Computed values

PBEsol run on Au2Ag2SnSb (R3m) finished: volume = 22 Å³/atom
r2SCAN run on Ge₃Si₂C₃ (Fmm2) finished: lattice constant a = 6.696 Å, lattice constant b = 6.779 Å, lattice constant c = 9.423 Å, density = 4.816 g/cm³, mean distance to the nearest neighbour = 1.993 Å
HSE06 run on Ga₅PAs₄ (I4̄m2), +1.6% (001) biaxial strain (remark: without LO-TO splitting) finished: highest zone-center phonon = 352 cm-1
PBEsol run on SrPb2SnO (P4/mmm) finished: bulk modulus = 57 GPa
HSE06 run on BaSrNb₄O₁₂ (P2/m) finished: density = 5.367 g/cm³, mean distance to the nearest neighbour = 1.972 Å, lattice constant a = 5.989 Å, lattice constant b = 3.856 Å, lattice constant c = 10.56 Å, β of the conventional cell = 90.61 °
r2SCAN run on TiS₂ (C2/m), in the unit cell of ZrS₂ finished: mean distance to the nearest neighbour = 2.430 Å, mean distance from the Ti site to its 6 nearest neighbours = 2.523 Å
LC-ωPBE run on CsCdSb (P6₃/mmc) finished: calculated smallest direct gap = 4.857 eV
SCAN run on MgAc2O4 (I4/mmm) (remark: doubtful: it includes the strain energy of another functional's geometry) finished: formation energy = -3.5 eV/atom
PBEsol run on Ti₂VMo₂ (R3̄m) finished: bulk modulus = 184 GPa
r2SCAN run on Pt₃In₂S₂ (R3̄m) finished: formation energy = -0.5 eV/atom
HSE06 run on Ba₂La₂NaAgS₆ (Amm2) finished: calculated band gap = 2.8 eV
LDA run on rock-salt GaTe (Fm3̄m), +0.75% (001) biaxial strain (remark: without LO-TO splitting) finished: highest zone-center phonon = 102 cm-1 [observed: unstrained GaTe (monoclinic layered, C2/m): highest zone-centre phonon = 283 cm⁻¹ (single crystal, 300 K, micro-Raman)]